Computed values

| Formula | Symmetry | Functional | B_0 [GPa] | experiment |
|---|---|---|---|---|
| Gd16Si7O36(AsO4) | P1 | r²SCAN | 129 | - |
| zirconium aluminum nitride (Zr4AlN2) | Cmcm | r²SCAN | 168 | - |
| Dy-Tm-Ir-In compound Dy5Tm3Ir2In2 | F-43m | r²SCAN | 72 | - |
| Ba-Zn-Ga compound Ba2ZnGa | P21/m | r²SCAN | 24 | - |
| La-Co-Al compound LaCo2Al3 | P6/mmm | r²SCAN | 101 | - |
| LaCa4AsTe4 | I4/m | r2SCAN+rVV10 | 45 | - |
| iron platinum | P4/nmm | r²SCAN | 205 | FePt (P4/mmm): bulk modulus 208.1 GPa (293 K, electromagnetic acoustic resonance) |
| Pd-Au-Cd compound Pd2AuCd | P4/mmm | r²SCAN | 147 | - |